First-principles data

Fe2PtNi4 (Imm2) by DFT-PBEsol → volume 11 Å³ per atom
RhRb3H6 (Fm-3m) by DFT (r2SCAN) → effective mass of electrons 0.55 m_0
AlMo4W2Ti (R-3m), R-3m ordering, 50% unlike pairs by PET-OMat-S (machine-learned potential) → volume 16 Å³ per atom
MoNb3ZrN5 (Imm2) by TM (remark: doubtful: it includes the strain energy of another functional's geometry) → ΔEf -1.1 eV atom⁻¹
Na4KI5 (R-3m) by hybrid DFT (HSE06) → computed Eg^dir 4.624 eV
Ni4CuCo3 (Cm), (001) in-plane biaxial strain of +3% by hybrid DFT (HSE06) → computed band gap 0.0 eV
Co2SrO3 (Cmmm), +3.38% shear deformation between [001] and [010] by DFT-PBEsol (remark: doubtful) → net magnetization 0.4 Bohr magnetons per atom
Cd3Hf9CN2 (P-3m1) by hybrid DFT (HSE06) → computed band gap 0.0 eV
Pt6NiBi (P4/mmm) by DFT (r2SCAN) (remark: doubtful: the run may have ended in a false, metastable or unconverged electronic or spin state) → net magnetization 0.3 Bohr magnetons per atom
La2AuAgSi2 (P-6m2) by DFT-PBEsol → ΔEf -0.7 eV atom⁻¹
Hg2Cs2Br2I3Cl (Pm), uniaxially strained by -1.6% along [001] by SOGGA (remark: doubtful: the result may have an error that comes from the set-up or the analysis) → effective mass of electrons 0.47 m_0
WMo2Se6 (P-6m2), +3% biaxial strain in the (0001) plane by DD-r2SCANH → computed Eg^dir 1.551 eV
Al3NiPt2 (Ibam) by DFT (LDA) → mean density of states in a window of roughly ±0.4 eV centred on EF 0.487 states/eV per atom, energy relative to the P-4m2 ordering 11.48 meV/atom
Hf2MoSe3Te3 (P3m1) by rev-vdW-DF2 → ΔEf -0.8 eV atom⁻¹
AuCo3Ca2 (R-3m) by MACE-MPA-0 (machine-learned potential) → lowest zone-centre optic mode frequency (negative when imaginary) 55.40 1/cm
Pd3V (P6_3/mmc) by hybrid DFT (HSE06) → ΔEf -0.4 eV atom⁻¹
MnCrIr2 (P2/m) by DFT-PBEsol → ΔEf -0.3 eV atom⁻¹
BeHg3S4 (P-43m), at 0.5 GPa by rSCAN → hole conductivity effective mass (directional harmonic mean) 0.872 m_0, median energy of optical transitions 4.771 eV
cubic scandium dodecaboride, at 3 GPa by hybrid DFT (HSE06) → computed band gap 0.0 eV; vs measured: ScB12 (phase not stated) at ambient pressure: band gap = 0 eV (a metal, no gap)
cubic perovskite sodium metatantalate by DFT-PBEsol → ΔEf -2.7 eV atom⁻¹; vs measured: NaTaO3 (orthorhombic perovskite, Pnma): formation enthalpy = -1378 kJ/mol (powder, 298 K, oxide melt solution calorimetry with thermochemical cycle)
FeAcO6I (P312) by DFT-PBEsol → largest atomic spin magnetic moment 0.000 Bohr magnetons
Ni3IrGe2Si2 (Amm2) by SevenNet-0 (machine-learned potential) (remark: doubtful: it relaxed to a cell whose proportions differ from the given one's by over 8%) → lowest zone-centre optic mode frequency (negative when imaginary) 70.97 1/cm
Cu4Fe3 (R3) by hybrid DFT (HSE06) → net magnetization 1.3 Bohr magnetons per atom
BiInLiCs (R3m) by PET-OMAD-S (machine-learned potential) → bulk elastic modulus 16 GPa
FePt (iron platinum) (R-3m) by PET-OMat-S (machine-learned potential) → energy relative to the P4/mmm phase 100.4 meV/atom
V2Ti2SSe7 (P3m1), keeping the Ti2Mo2SSe7 lattice by vdW-DF2 → net magnetization 0.2 Bohr magnetons per atom
As2NbTe3 (P-3m1) by DFT (LDA) → volume 25 Å³ per atom
WMo2Si3C6 (P3m1) by DFT-PBEsol → ΔEf 0.2 eV atom⁻¹
KBaBi (F-43m) by DFT-PBEsol → ΔEf -0.7 eV atom⁻¹
GaScGe (Cmcm) by hybrid DFT (HSE06) → bulk elastic modulus 87 GPa
ZnCdSr2O2Se2 (P3m1) by DFT-PBEsol → volume 21 Å³ per atom
Rb2NaFeBr6 (Fm-3m) by PET-OMat-S (machine-learned potential) (remark: not the ground state) → lowest zone-centre optic mode frequency (negative when imaginary) -26.50 1/cm